Simulation summary

crystal  space group  case  method  result  observed
VMoO5  P4/n, tetragonal  on the r2SCAN+U+rVV10 structure  r²SCAN0  calculated band gap 4.44 eV  band gap 1.6 eV (photoacoustic spectroscopy)
AsI3  R-3, rhombohedral  on the r2SCAN+rVV10 structure  r²SCAN0  calculated band gap 3.60 eV  band gap 2.31 eV (90 K, indirect, optical absorption)
B1 SrS  -  on the r2SCAN+rVV10 structure  QSGW  calculated direct band gap 5.63 eV  smallest direct gap 4.83 eV (NaCl structure, 2 K, at X)
BaV6O11  P63/mmc, hexagonal  -  SCAN  magnetic moment 0.56 μB/atom  -
mixed-valence perovskite CsAuBr3  -  -  DFT-r2SCAN  ΔHf -1.04 eV per atom  -
Cu  -  -  rev-vdW-DF2  rigidity modulus μ of the isotropic aggregate 52.0 GPa; isotropic modulus of elasticity E 140 GPa; aggregate Poisson's ratio 0.343; elastic stiffness constant C11 185 GPa; elastic stiffness constant C12 130 GPa; elastic stiffness constant C13 130 GPa  shear modulus 46 GPa (fcc), Young's modulus 124 GPa (fcc), Poisson's ratio 0.355 (polycrystal, 99.9% pure), C11 168 GPa (fcc, single crystal), C12 124.9 GPa (single crystal, extrapolated to 0 K)
half-Heusler TiCoSb  F-43m  -  rev-vdW-DF2  ΔHf -0.66 eV per atom  -
rock-salt AgF  Fm-3m, cubic  -  DFT (LDA)  lattice parameter a 4.790 Å  a = 4.93 Å (NaCl type)
YAG (Y3Al5O12)  Ia-3d, cubic  -  vdW-DF-cx  longitudinal wave velocity vl 8.45 km s⁻¹; vT 4.88 km s⁻¹; θD 728 K  longitudinal speed of sound 8.56 km/s (garnet), transverse speed of sound 4.94 km/s (garnet, 298 K, zero-pressure intercept of fit to high-pressure data, sideband fluorescence), Debye temperature 741 K (garnet, single crystal, from elastic constants, from measured elastic constants, Brillouin scattering)
PbVO3Cl  Pnma, orthorhombic  -  r²SCAN0  V/N 16.1 Å^3/atom  -
roquesite (CuInS2)  -  -  DFT-PBEsol  longitudinal wave velocity vl 4.80 km s⁻¹; vT 2.35 km s⁻¹; θD 282 K  Debye temperature 273 K (calorimetric, low-temperature heat capacity)
Li2EuGeS4  I-42m  -  AM05  lattice parameter a 6.515 Å; c-axis lattice parameter 7.523 Å  a = 6.545, c = 7.696 Å (tetragonal, 173 K)
CeS  Fm-3m  -  vdW-DF2  rigidity modulus μ of the isotropic aggregate 40.1 GPa; isotropic modulus of elasticity E 98.8 GPa; aggregate Poisson's ratio 0.232; elastic stiffness constant C11 160 GPa; elastic stiffness constant C12 12.0 GPa; elastic stiffness constant C13 12.0 GPa  -
matlockite-type BaClF  -  -  SCAN  lattice parameter a 4.392 Å; c-axis lattice parameter 7.222 Å  a = 4.39, c = 7.23 Å (E0_1 type)
NaInSe2  R-3m, rhombohedral  -  DFT-r2SCAN  lattice parameter a 3.995 Å; c-axis lattice parameter 20.933 Å  a = 3.972, c = 20.89 Å (diffraction)
tetragonal AgInS2  -  -  optB88-vdW  ΔHf -0.46 eV per atom  -